Simulation summary

Ba$_{2}$Mg$_{2}$Sb$_{3}$ (C2/m) by r2SCAN+rVV10 and r2SCAN => α$_{e}$ 0.838, electron-polaron binding energy E$_{b}$ 16 meV, polaron-renormalized electron effective mass 0.58 m₀, α$_{h}$ 0.905, hole polaron binding energy 17 meV, effective mass of the hole polaron 0.63 m₀
Ba2ScO3F (I4mm) by r2SCAN => strongest infrared line wavenumber 306 1/cm, absolute infrared intensity of the most intense band 1931 km/mol, summed IR intensity ΣI_IR 5153 km/mol, maximum polar-mode LO frequency ω$_{LO}$ 601 1/cm
Ti$_{3}$SiC$_{2}$ MAX phase by r2SCAN => RMS Fermi speed 0.48 ×10⁶ m/s, ħω_ln 29 meV, Allen–Dynes root-mean-square phonon frequency ω$_{2}$ 40 meV, electron-phonon coupling constant λ times mean square phonon energy 630 meV², λ-weighted median phonon energy 34 meV, high-energy cut-off of the phonon spectrum 88 meV
double perovskite La$_{2}$CoPtO$_{6}$, temp. 600 K by r2SCAN+U => lattice contribution to the thermal conductivity parallel to a 2.6 W m⁻¹ K⁻¹, κ$_{L}$ along b 2.2 W m⁻¹ K⁻¹, κ$_{L}$,c 2.5 W m⁻¹ K⁻¹
CdSb$_{2}$ (I4$_{1}$22) by r2SCAN + spin-orbit coupling (remark: The undoped crystal's own electrons and holes change the coefficient by 10 μV/K or more up to 10¹⁸ per cm³ at 300 K, up to 10¹⁹ at 600 K and up to 10²⁰ at 900 K, and the second set's often at heavier doping and lower temperature too. Those values, of which some even have their sign reversed, hang on the gap, and on giving electrons and holes the same relaxation time. r2SCAN usually makes a gap too narrow. HSE06 gives these bands a gap of 0.34 eV) => intrinsic carrier concentration at 300 K 2.3e+17 cm⁻³, intrinsic carrier concentration at 600 K 3.7e+18 cm⁻³, intrinsic carrier concentration at 900 K 1.4e+19 cm⁻³
Nb$_{3}$SBr$_{7}$ (P3m1), temp. 600 K by r2SCAN+rVV10 => a-axis lattice thermal conductivity of a single 100 nm grain 2.1 W m⁻¹ K⁻¹, b-axis lattice thermal conductivity of a single 100 nm grain 2.1 W m⁻¹ K⁻¹, lattice thermal conductivity κ$_{L}$ of an individual 100 nm crystallite along the c axis 0.44 W m⁻¹ K⁻¹
AgSbS$_{2}$ (Pnma) by r2SCAN+rVV10 => theoretical smallest direct gap including spin–orbit coupling (SOC) 1.52 eV; vs measured: AgSbS2 (miargyrite, monoclinic, Cc): band gap 1.72 eV (powder, diffuse reflectance spectroscopy)
Sr3Ga3Ge2TaO14 (P321), holes by HSE06 + spin-orbit coupling => maximum PF/τ at 300 K 14 ×10¹⁰ W/(m K² s), maximum PF/τ at 600 K 14 ×10¹⁰ W/(m K² s), maximum PF/τ at 900 K 13 ×10¹⁰ W/(m K² s)
AuAlTe$_{2}$ (Pccm) by HSE06 + spin-orbit coupling => undoped electrical conductivity over relaxation time along the a axis at 900 K 0.00049 ×10¹⁸ per Ω m s, conductivity-to-relaxation-time ratio (undoped, b direction, 900 K) 0.00060 ×10¹⁸ per Ω m s, undoped electrical conductivity over relaxation time along the c axis at 900 K 0.00095 ×10¹⁸ per Ω m s
YAgTe$_{2}$ (P3m1) by r2SCAN+rVV10 => rms atomic displacement of silver per Cartesian direction at 298 K 0.161 angstrom, rms atomic displacement of yttrium per Cartesian direction at 298 K 0.121 angstrom, rms atomic displacement of tellurium per Cartesian direction at 298 K 0.118 angstrom
3R-WSe$_{2}$ (R3m) by r2SCAN+rVV10 and r2SCAN => maximum longitudinal piezoelectric modulus e 0.35 C m⁻², max. longitudinal piezo coefficient d 2.2 pC/N, maximum shear piezoelectric charge constant 4.4 pC/N, magnitude of the piezoelectric charge constant under hydrostatic pressure 1.7 pC/N, largest longitudinal piezoelectric voltage constant 33.1 mV m/N, largest electromechanical coupling k_t² 0.5 %
GeLi₂S₄Zn (Pc, #7) by r2SCAN (remark: signs depend on the cell's orientation) => piezoelectric stress constant (e$_{11}$) -0.23 C m⁻², piezoelectric stress constant (e$_{12}$) 0.13 C m⁻², piezoelectric stress constant (e$_{13}$) 0.18 C m⁻², piezoelectric stress constant (e$_{15}$) -0.01 C m⁻², piezoelectric stress constant (e$_{24}$) 0.01 C m⁻², piezoelectric stress constant (e$_{26}$) 0.14 C m⁻²
BaZn$_{2}$Si$_{2}$O$_{7}$ (Cmcm), free carriers (electrons) by r2SCAN + spin-orbit coupling => S (600 K, doping 1e+18 cm⁻³) -473 μV K⁻¹, S (600 K, doping 1e+19 cm⁻³) -278 μV K⁻¹, S (600 K, doping 1e+20 cm⁻³) -110 μV K⁻¹
Ho$_{2}$CdS$_{4}$ (Fd$\bar{3}$m), temp. 600 K by r2SCAN+rVV10 => κ$_{ph}$ 2.7 W m⁻¹ K⁻¹, phonon thermal conductivity of the isotopically pure crystal 2.7 W m⁻¹ K⁻¹, lattice thermal conductivity κ$_{L}$ for 100 nm grains 1.5 W m⁻¹ K⁻¹, thermal diffusivity due to phonons 1.6 mm²/s, isochoric heat capacity per unit volume 1.64 MJ/(m³ K), heat-capacity-weighted relative anharmonic linewidth (% of phonon frequency) 3.8
AlAs by r2SCAN => elastic stiffness constant C$_{11}$ 117 GPa, elastic stiffness constant C$_{12}$ 55.7 GPa, elastic stiffness constant C$_{44}$ 58.4 GPa; vs measured: C11 120.5 GPa (cubic, 298 K), C12 57.2 GPa (zinc blende, 300 K), C44 57.2 GPa (zinc blende, 300 K)
VOF (P2$_{1}$) by r2SCAN+U => maximum phonon frequency 730 1/cm, highest Γ-point LO phonon wavenumber 729 1/cm, average phonon wavenumber 356 1/cm, θ$_{D}$ (from mean phonon frequency) 683 K, max. phononic bandgap width 0 1/cm, ZPE 66.2 meV atom⁻¹
SiN2 (Pa-3), electrons by HSE06 + spin-orbit coupling => S (900 K, doping 1e+18 cm⁻³) -790 μV K⁻¹, S (900 K, doping 1e+19 cm⁻³) -591 μV K⁻¹, S (900 K, doping 1e+20 cm⁻³) -394 μV K⁻¹, S (900 K, doping 1e+21 cm⁻³) -208 μV K⁻¹
CoCr2Se3S (Cm), at 300 K by r2SCAN => a-axis lattice thermal conductivity of a single 100 nm grain 1.9 W m⁻¹ K⁻¹, b-axis lattice thermal conductivity of a single 100 nm grain 3.5 W m⁻¹ K⁻¹, lattice thermal conductivity κ$_{L}$ of an individual 100 nm crystallite along the c axis 2.7 W m⁻¹ K⁻¹
LaAsO$_{3}$ (P2$_{1}$/c), temp. 600 K by r2SCAN => third-order force as a percentage of the second-order force for classical thermal displacements 22, percent 4-phonon contribution to τ⁻¹ of heat-carrying phonons 14, coherence contribution to lattice thermal conductivity in percent 21
W2SeS3 (Pm) by HSE06 + spin-orbit coupling => intrinsic electrical conductivity in the most conductive direction divided by the relaxation time at 900 K 0.0013 ×10¹⁸ per Ω m s, second-largest eigenvalue of the σ/τ tensor at zero doping and 900 K 0.0013 ×10¹⁸ per Ω m s, undoped electrical conductivity normalised by relaxation time τ (third principal axis, 900 K) 0.00096 ×10¹⁸ per Ω m s
NiAlCrO$_{4}$ (P4$_{1}$) by r2SCAN+U => square root of the c-axis mean-square displacement (MSD) of Ni at 298 K 0.064 angstrom, root-mean-square displacement of nickel perpendicular to the c axis at 298 K 0.068 angstrom, square root of the c-axis mean-square displacement (MSD) of Al at 298 K 0.060 angstrom, root-mean-square displacement of aluminum perpendicular to the c axis at 298 K 0.061 angstrom, square root of the c-axis mean-square displacement (MSD) of Cr at 298 K 0.056 angstrom, root-mean-square displacement of chromium perpendicular to the c axis at 298 K 0.057 angstrom
Mg$_{4}$Te$_{3}$Se (P$\bar{4}$m2) by r2SCAN and r2SCAN+rVV10 => highest linear electro-optical (Pockels) coefficient 1.04 pm/V, maximum electro-optic figure of merit n³r 11.1 pm/V, maximum electro-optic figure of merit n³r/ε (ε along the field) 1.54 pm/V
Zr$_{3}$Sn$_{2}$S$_{8}$ (C2/m), positive charge carriers (holes) by HSE06 + spin-orbit coupling => highest power factor normalised by the relaxation time at 300 K with a Seebeck coefficient of magnitude no less than 100 microvolts per K 7.6 ×10¹⁰ W/(m K² s)
MgZn2BeO4 (I-42m), holes by r2SCAN + spin-orbit coupling => S (600 K, doping 1e+18 cm⁻³) 768 μV K⁻¹, S (600 K, doping 1e+19 cm⁻³) 570 μV K⁻¹, S (600 K, doping 1e+20 cm⁻³) 374 μV K⁻¹, S (600 K, doping 1e+21 cm⁻³) 196 μV K⁻¹
BaCaPtO$_{3}$ (C2/m) by r2SCAN => α$_{h}$ 3.43, hole polaron binding energy 155 meV, average LO phonon energy 42 meV
β-Hf$_{2}$O(PO$_{4}$)$_{2}$ by r2SCAN => static ε$_{r}$ 9.9
Ni$_{2}$Zn$_{3}$Ge (Fd$\bar{3}$m) by r2SCAN => intraband plasma frequency Ω$_{p}$ 4.8 eV, RMS Fermi speed 0.62 ×10⁶ m/s, ħω_ln 14 meV, Allen–Dynes root-mean-square phonon frequency ω$_{2}$ 18 meV, electron-phonon coupling constant λ times mean square phonon energy 100 meV², λ-weighted median phonon energy 15 meV
CsNdTe$_{2}$ (R$\bar{3}$m), positive charge carriers (holes) by r2SCAN + spin-orbit coupling => S (300 K, doping 1e+18 cm⁻³) 405 μV K⁻¹, S (300 K, doping 1e+19 cm⁻³) 217 μV K⁻¹, S (300 K, doping 1e+20 cm⁻³) 82 μV K⁻¹, S (300 K, doping 1e+21 cm⁻³) 27 μV K⁻¹
CuGaSnSe$_{4}$ (I$\bar{4}$), positive charge carriers (holes) by HSE06 + spin-orbit coupling => S (900 K, doping 1e+18 cm⁻³) 706 μV K⁻¹, S (900 K, doping 1e+19 cm⁻³) 509 μV K⁻¹, S (900 K, doping 1e+20 cm⁻³) 316 μV K⁻¹, S (900 K, doping 1e+21 cm⁻³) 149 μV K⁻¹
SrCaHf2O6 (Pmc21) by r2SCAN => static ε$_{r}$ 29.0
perovskite SrTaO2N (I4/mcm) by HSE06 => electronic dielectric constant 6.50, index of refraction 2.55, Δn 0.730, sub-gap reflectivity R 0.191, electronic polarizability 10.0 Å³ per formula unit
Ge$_{2}$TeS (P2$_{1}$/m), free carriers (electrons) by HSE06 + spin-orbit coupling => S (300 K, doping 1e+18 cm⁻³) -434 μV K⁻¹, S (300 K, doping 1e+19 cm⁻³) -243 μV K⁻¹, S (300 K, doping 1e+20 cm⁻³) -104 μV K⁻¹, S (300 K, doping 1e+21 cm⁻³) -60 μV K⁻¹